First-principles data

| crystal | symmetry | case | functional | remark | result | experiment |
|---|---|---|---|---|---|---|
| AuBiCuSn2 | P3m1 | - | TM | doubtful: the cell isn't fully relaxed | theoretical E_gap 0.00 eV | - |
| C2GaSbSc4 | P-6m2 | - | PET-OMat-S (machine-learned potential) | - | C44 51.20 GPa; ν (Hill average) 0.221; vL (polycrystal) 6.062 km s⁻¹; speed of sound (shear waves, polycrystal) 3.627 km s⁻¹; Debye temperature derived from elastic moduli 457.8 K | - |
| BIn2LaMn2 | P4/mmm | on the lattice of LaRu2In2B | LAK | - | mean density of states in a window of roughly ±0.2 eV centred on EF 0.590 states/eV per atom; spin polarisation near the Fermi level -5.36 %; maximum atom-resolved spin moment 3.388 Bohr magnetons | - |
| CuSr | Pm-3m | - | LAK | doubtful: it includes the strain energy of another functional's geometry | formation energy from the elements 0.07 eV per atom | - |
| BaBrHO | P6_3mc | - | DFT (PBEsol) | - | formation energy from the elements -2.11 eV per atom | - |
| LiCN | Pmmn | - | hybrid DFT (HSE06) | - | volume 12.1 A^3/atom | LiCN (Pnma): volume = 17.69 Å³/atom (diffraction) |
| AsCaCuF | P4/nmm | -0.5% uniaxial strain along [100] | MS1 | - | theoretical E_gap 0.00 eV | - |
| Cs2GaI6In | P4/mmm | - | DFT (r2SCAN) | - | ρ 4.668 g/cm3; mean nearest-neighbour (NN) spacing 3.218 angstrom; a 6.019 angstrom; lattice parameter c 11.90 angstrom; ⟨d⟩ from the Ga site to its 6 NNs 2.997 angstrom | - |
| Hf2SeTe | P-6m2 | - | HSE03 | - | theoretical E_gap 0.00 eV | - |
| FeCoPd4Ni10 | C2/m | +1% uniaxial strain along [010], other dimensions held | DFT (PBEsol) | - | mean density of states in a window of roughly ±0.4 eV centred on EF 1.293 states/eV per atom; spin polarisation near the Fermi level -52.85 %; maximum atom-resolved spin moment 2.745 Bohr magnetons; energy relative to the unstrained structure 1.201 meV/atom; uniaxial stress (tension positive) 3.144 GPa | - |
| CN3VZr3 | P4/mmm | - | DFT (LDA) | not the ground state | total magnetic moment per atom 0.12 μB/atom | - |
| RbMg4Bi3 | P4/mmm | - | SevenNet-l3i5 (machine-learned potential) | - | formation energy from the elements -0.31 eV per atom | - |
| ClF5 | Cmc21 | - | r²SCAN+D3(BJ) | doubtful: two programs disagree under rev-vdW-DF2 | volume 13.3 A^3/atom | - |
| Sr3Bi2Se4Te2 | R-3m | - | SevenNet-l3i5+D3(BJ) (machine-learned potential) | - | lowest zone-centre optic mode frequency (negative when imaginary) 27.17 cm-1 | - |
| HfInPd2 | P4/mmm | +1.6% biaxial strain in the (001) plane | hybrid DFT (HSE06) | - | lowest zone-centre optic mode frequency (negative when imaginary) 79.94 cm-1 | - |
| AlB2-type plutonium diboride | P6/mmm | +1% uniaxial strain along [0001] | DFT (LDA) | not the ground state | total magnetic moment per atom 1.13 μB/atom | - |
| Hg3STe2 | Imm2 | - | DFT (PBEsol) | - | formation energy from the elements -0.14 eV per atom | - |
| Zn3SnSi2O8 | C2/m | - | DFT (LDA) | doubtful: it includes the strain energy of another functional's geometry | formation energy from the elements -2.09 eV per atom | - |
| Ga2Hf6Ni | P-62m | -1% uniaxial strain along [0001] | SOGGA | doubtful | energy relative to the unstrained structure 1.030 meV/atom | - |
| Fe5Pt3 | C2/m | - | DFT (r2SCAN) | doubtful: it includes the strain energy of another functional's geometry | formation energy from the elements -0.22 eV per atom | - |
| Cu3Zn4 | I4/mmm | +3% uniaxial strain along [110] | DFT (r2SCAN) | - | a 3.031 angstrom; lattice parameter c 19.63 angstrom; ρ 8.327 g/cm3; mean nearest-neighbour (NN) spacing 2.511 angstrom; shortest Cu–neighbor distance in the first coordination shell 2.497 angstrom; distance from copper to the furthest atom in its first coordination sphere 3.031 angstrom | - |
| AuGaSc | P-6m2 | - | OFR2 | - | volume 17.9 A^3/atom | - |
| F6NO2P | C2/m | at 1 GPa | rev-vdW-DF2 | - | volume 11.3 A^3/atom | - |
| Co3Fe3Mn | Fmm2 | -1.2% uniaxial strain along [010] | DFT (r2SCAN) | - | total magnetic moment per atom 2.44 μB/atom | - |
| CoGe8Pd2Pt | C2 | - | PET-OMat-S (machine-learned potential) | - | G_Hill 28.42 GPa; polycrystalline Young's modulus (Hill) 78.44 GPa; ν (Hill average) 0.380; vL (polycrystal) 4.162 km s⁻¹; speed of sound (shear waves, polycrystal) 1.831 km s⁻¹; Debye temperature derived from elastic moduli 238.9 K | - |
| ZnSiO3 (zinc metasilicate) | R3c | - | mBEEF | - | theoretical E_gap 4.55 eV | - |
| InLiNiZr | F-43m | - | HISS+SOC | - | theoretical E_gap 0.75 eV | - |
| GeHf2 | I4/mcm | -0.8% biaxial strain in the (110) plane | hybrid DFT (HSE06) | - | theoretical E_gap 0.00 eV | unstrained GeHf2 (I4/mcm): band gap = 0 eV (metallic, no gap) |
| AsCrPt6 | P4/mmm | - | PBEsol+DMFT | - | largest long-lived d-shell local moment in the paramagnetic state 3.898 Bohr magnetons; maximum equal-time d-shell moment 4.054 Bohr magnetons | - |
| Co7Cr | P-6m2 | - | MACE-MPA-0 (machine-learned potential) | - | C44 84.38 GPa; ν (Hill average) 0.284; vL (polycrystal) 6.142 km s⁻¹; speed of sound (shear waves, polycrystal) 3.373 km s⁻¹; Debye temperature derived from elastic moduli 506.1 K | - |
| GaTa2W3 | Cmmm | - | DFT (PBEsol) | - | volume 16.1 A^3/atom | - |
| GaLa2NiO6 | C2/m | spins alternating (001) planes | GAM | - | maximum atom-resolved spin moment 0.729 Bohr magnetons | - |